First-principles data

In the lab, H2CdO2 (P-3m1) shows a band gap of 4.45 eV (nanostructure, 40 nm, optical absorption). Within GW (G0W0@PBE), hexagonal H2CdO2 is found to have a calculated band gap of 3.27 eV.
Within HSE06@PBE, NaPSe2 in C2/m is found to have a calculated band gap of 1.15 eV.
As measured, AlSb (zincblende, F-43m) has a band gap of 1.62 eV. Within HSE06@PBE, wurtzite AlSb in P63mc is found to have a calculated band gap of 1.50 eV.
Within GW (G0W0@PBE), Hf3ZrO8 in P-4m2 is found to have a calculated band gap of 6.06 eV.
SnMoS3Se in P3m1 (at 3 GPa) was studied in B3LYP, where its calculated band gap equals 0.00 eV.
Within GW (G0W0@PBE), GaAlBN3 in P3m1 (at 10 GPa) is found to have a calculated band gap of 4.02 eV.
Within DFT-PBEsol, NaMgF3 in Pnma (+1.5% uniaxial strain along [100]) is found to have a calculated band gap of 6.83 eV.
ordered Sn0.25Si0.75O2 in P1 (on the lattice of Si3GeO8) was studied in PBE0@PBE, where its calculated band gap equals 6.42 eV.